DFT results

compound; symmetry; case; measured; method; remark; result
KNa2Au3Se3; P21/m; -; -; DFT (r2SCAN); -; computed band gap E_g 2.26 eV
hematite (Fe₂O₃); -; -; band gap 2.3 eV (approximate); G0W0@HSE06; -; "smallest same-spin direct gap from G0W0 on top of HSE06 3.92 eV; CBM exchange splitting (G0W0, HSE06 starting point) 0.00 eV; E_g (G0W0/HSE06) 3.91 eV; energy separation between spin-up and spin-down valence band maxima from one-shot GW on HSE06 0.00 eV"
PbV3O6(PO4); P21/c; -; -; r2SCAN+U; the magnetic order is undecided; "largest atomic magnetic moment 0.71 μ_B; spontaneous magnetization 0.12 T"
Mn₂SiO₅; C2/c; -; -; DFT (r2SCAN); -; "largest atomic magnetic moment 3.23 μ_B; spontaneous magnetization 0.00 T; energy advantage of parallel spin alignment over the best alternative arrangement -78 meV per magnetic atom"
ZrI₂; P31m; -; -; r2SCAN+D3; -; magnetization M 0.00 μB per atom
Cs₂Ag₂TiTe₄; P4₂/mcm; no spin; -; DFT (PBE); -; E_f -0.75 eV per atom
CaSnN₂; Pna2₁; -; -; DFT (r2SCAN); -; volume 16.5 Å3/atom
CsAgF₅; P4/mmm; -; -; hybrid DFT (HSE06); -; computed band gap E_g 1.31 eV
Cs₂Ni(PO₄)(OH); Cc; -; -; DFT (r2SCAN); the magnetic order is undecided; magnetization M 0.20 μB per atom
Li₃ScCl₆; C2; -; -; r2SCAN+rVV10; -; "crystal density 2.29 g/cc; decomposition energy ΔE_d (compound minus competing phases) 1 meV/atom; cohesive energy 3.97 eV per atom"
CsSbCl6; R-3; -; -; DFT (r2SCAN); -; magnetization M 0.00 μB per atom
Pb2CrO5; C2/m; -; Pb2CrO5 (C2/m): band gap 2.4 eV (film, spectral photoconductivity); an optimally tuned hybrid with spin-orbit coupling; -; computed band gap E_g 3.04 eV